crystal, symmetry, system, theory, remark, result, experiment
orthorhombic Y2BiSbO7, No. 74, -, DFT-PBE, doubtful, electron effective mass 0.69 m0, -
rhombohedral GeS, No. 160, -1.5% biaxial strain in the (0001) plane, MACE-MPA-0 (machine-learned potential), doubtful: it relaxed to a cell whose proportions differ from the given one's by over 8%, strain energy per atom 1.690 meV per atom; ⟨σ∥⟩ (tension positive) -0.859 GPa, -
trigonal Ce2NAs, No. 156, -, PBE0, -, maximum site-projected spin moment 0.943 μB, -
2H-SiC, -, +1.6% biaxial strain in the (10-10) plane, PBE+D3, -, electron effective mass 0.37 m0, unstrained SiC (phase not stated): electron mass = 0.6 m_e (mean value)
rock-salt SrTe, No. 225, -1.2% uniaxial strain along [001], DFT-PBE, -, ρ 4.746 g/cm^3; ⟨dNN⟩ 3.321 angstrom; shortest Sr–neighbor distance in the first coordination shell 3.321 angstrom; longest Sr bond length in the first coordination shell 3.367 angstrom; average lateral strain 0.155 %, "unstrained SrTe (rock-salt, Fm-3m): density = 4.83 g/cm³"
orthorhombic LaMnSn2, No. 63, -, DFT-PBE, -, length of lattice vector a 4.724 angstrom; cell parameter along the b axis 17.66 angstrom; lattice parameter c 9.740 angstrom, -
hexagonal Ti4TeO3, No. 187, -, SevenNet-0 (machine-learned potential), -, mean atomic volume 13 Å^3/atom, -
Li2AuSn, F-43m, -, PW91, -, mean atomic volume 18 Å^3/atom, volume = 16.68 Å³/atom (diffraction)